Simulation summary

Formula & Symmetry & System & observed & Method & Remark & ω_max(Γ) [cm⁻¹] \\
\hline
InGeTe & No. 166 & - & - & r2SCAN+rVV10 & without LO-TO splitting & 256 \\
Cs3Ag2Br & P4/mmm & - & - & PBEsol & without LO-TO splitting & 82 \\
ZnMoN2 & P63/mmc & +1.5% biaxial strain in the (10-10) plane, other dimensions held & - & r2SCAN & without LO-TO splitting & 712 \\
Zn3Sn2Te5 & C2/m & - & - & r2SCAN & without LO-TO splitting & 138 \\
Zr3PdPt2Zn3In3 & No. 44 & under an applied pressure of 20 GPa & - & r2SCAN & without LO-TO splitting & 251 \\
Hf2Zr2S3Se5 & No. 156 & - & - & r2SCAN+D3(BJ) & without LO-TO splitting & 326 \\
Ti2ZnGa & No. 139 & - & - & HSE12 & without LO-TO splitting & 276 \\
CaAl2Te4 & No. 97 & - & - & PBEsol & without LO-TO splitting & 341 \\
ZrGeO4 & No. 88 & (001) in-plane biaxial strain of +0.75% & unstrained ZrGeO4 (I41/a): highest zone-centre phonon = 802 cm⁻¹ (powder, Raman spectroscopy) & HSE06 & without LO-TO splitting & 796 \\
Mg2Hg2Se3Te & No. 160 & (11-20) in-plane biaxial strain of +1% & - & MACE-MPA-0 (machine-learned potential) & without LO-TO splitting & 282 \\
MgZn4SSe4 & No. 119 & - & - & PET-OMAD-S+D3(BJ) (machine-learned potential) & without LO-TO splitting & 354 \\
PtSi & No. 221 & in the unit cell of RuSi & - & rev-vdW-DF2 & without LO-TO splitting & 226 \\
Zr2S3Te & Pmn21 & - & - & r2SCAN+rVV10 & without LO-TO splitting & 325 \\
KTaAs2 & No. 122 & - & - & PET-MAD-S 1.6 (machine-learned potential) & without LO-TO splitting & 310 \\
Ti2ZnGe & No. 139 & - & - & HSE12 & without LO-TO splitting & 308 \\
CsRbCaBrI3 & No. 44 & in the unit cell of CsRbCaClI3 & - & r2SCAN & without LO-TO splitting & 304 \\
GaBNP & No. 156 & under an applied pressure of 8 GPa & - & r2SCAN & without LO-TO splitting & 912 \\
WTiSi3C5 & No. 156 & -2.4% axial strain along [11-20] at fixed cross-section & - & SevenNet-l3i5 (machine-learned potential) & without LO-TO splitting & 834 \\
SrSnSeO6 & P312 & on the lattice of SrSnTeO6 & - & PBEsol & without LO-TO splitting & 629 \\
Cs2Rb2CdP2 & No. 166 & - & - & PET-MAD-S 1.6 (machine-learned potential) & without LO-TO splitting & 338 \\
Ti2AgGa & No. 225 & - & - & PBEsol & without LO-TO splitting & 232 \\
Zn5S4Te & No. 156 & -2% [1-100] uniaxial strain & - & r2SCAN & without LO-TO splitting & 342 \\
As2S3 & No. 62 & - & - & r2SCAN+D3(BJ) & without LO-TO splitting & 403 \\
Fe2Sb2O7 & No. 12 & in the unit cell of Fe2As2O7 & - & PBEsol & without LO-TO splitting & 978 \\
Sc3RuAg2 & No. 123 & +1% [001] uniaxial strain & - & HSEsol & without LO-TO splitting & 313 \\
KCaBiI6 & P312 & - & - & MACE-MPA-0 (machine-learned potential) & without LO-TO splitting & 166 \\
Bi4As2Se3 & P-3m1 & -1% uniaxial strain along [1-100] & - & r2SCAN+D3(BJ) & without LO-TO splitting & 181 \\
CaSn4 & No. 139 & - & - & PET-MAD-S 1.6 (machine-learned potential) & without LO-TO splitting & 131 \\
IrIn6 & No. 123 & under an applied pressure of 4 GPa & - & MACE-MPA-0 (machine-learned potential) & without LO-TO splitting & 167 \\
B2 TiRu & No. 221 & - & - & LDA & without LO-TO splitting & 234 \\
Pb2O3 & No. 14 & under an applied pressure of 16 GPa & - & PBEsol & without LO-TO splitting & 630 \\
Hf2SiO & P63/mmc & +1.5% biaxial strain in the (0001) plane, other dimensions held & - & PBEsol & without LO-TO splitting & 434 \\